KAlV3O8 in Cm / r²SCAN / largest spin moment on one atom 1.170 μB
GaFeO$_{3}$ in No. 155, biaxial ε$_{∥}$ = -2.4%, (11$\bar{2}$0) plane / PBE (remark: not the ground state) / largest spin moment on one atom 4.016 μB / energy relative to the unstrained cell 12.01 meV/atom / mean in-plane stress, positive in tension -7.657 GPa [observed: unstrained GaFeO3 (Pna21): ordered moment 3.9 μB (for Fe, Fe1 site)]
Mn$_{2}$RhCo$_{5}$B$_{2}$ in No. 127 / PBE / largest spin moment on one atom 3.380 μB
Fe$_{3}$GaO$_{6}$ in No. 146 / r2SCAN+rVV10 / largest spin moment on one atom 4.033 μB
LiNiHf$_{2}$F$_{11}$ in No. 12 / r²SCAN / largest spin moment on one atom 1.790 μB
Pb2CuTeO6 in I4/m, (001) plane strained biaxially by +2%, remaining dimensions unchanged / HSE06 / largest spin moment on one atom 0.774 μB
La$_{2}$FeAlO$_{6}$ in No. 123, at p = 12 GPa / PBE (remark: doubtful) / largest spin moment on one atom 2.021 μB
Ni$_{2}$SeO in No. 123, at p = 5 GPa / PBEsol (remark: doubtful) / largest spin moment on one atom 0.000 μB
Lu6Ni8Zn15 in Fm-3m / PBE / largest spin moment on one atom 0.000 μB
BaCrB3O7 in Cmme / r²SCAN / largest spin moment on one atom 2.890 μB
LiCrF$_{4}$ in No. 141 / PBE / largest spin moment on one atom 2.427 μB
Li2Sr3V4O13 in I4/mmm / PBE+U / largest spin moment on one atom 0.860 μB